* MnFe2Ni9 (P4/mmm): r²SCAN (remark: doubtful: it includes the strain energy of another functional's geometry) heat of formation -0.16 eV per atom
* baddeleyite (zirconium(IV) oxide): r2SCAN+D3(BJ)-ATM V/N 11.7 Å³/atom; vs experimental value: volume = 11.74 Å³/atom (diffraction)
* CrHfN2 (P4/mmm, #123): DFT-LDA (remark: doubtful: it includes the strain energy of another functional's geometry) heat of formation -1.33 eV per atom
* CaZn2PAs (P2/m, #10): GGA-PBEsol cell length a 4.519 Å, b-axis length 3.854 Å, c-axis lattice parameter 6.142 Å, density 4.338 g/cm^3, mean NN distance 2.504 Å, angle β between the conventional lattice vectors a and c 97.98 deg